crystal; symmetry; functional; volume per atom [Å3/atom]; lab value
Al(AsF₆)F₂; C2/m; DFT-r2SCAN; 13.4; -
K₄TlAgS₄; I222; DFT-r2SCAN; 29.3; -
ordered ZnTe₀.₆Se₀.₄; P222₁; r2SCAN+rVV10; 25.7; -
B1 MgTe; -; r2SCAN+rVV10; 26.0; MgTe (P63mc): volume = 32.42 Å³/atom (diffraction)